* L10 FeNi [P4/mmm]: GGA-PBEsol density 8.830 g/cc, average nearest-neighbor distance 2.471 Å, lattice constant a 2.471 Å, cell length c 3.528 Å, smallest separation between any nickel atom and another atom 2.471 Å [measured: a = 2.533, c = 3.582 Å (diffraction); FeNi (tetrataenite, P4/mmm): density = 8.28 g/cm³]
* orthorhombic RuAg [Cmmm], at a pressure of 9 GPa: AM05 density of electronic states g(E) within roughly 0.2 eV on either side of the Fermi level 1.392 states/eV per atom, average band velocity magnitude at E_F 3.549 10⁵ m/s, maximum spin magnetic moment on a single atom 0.000 Bohr magnetons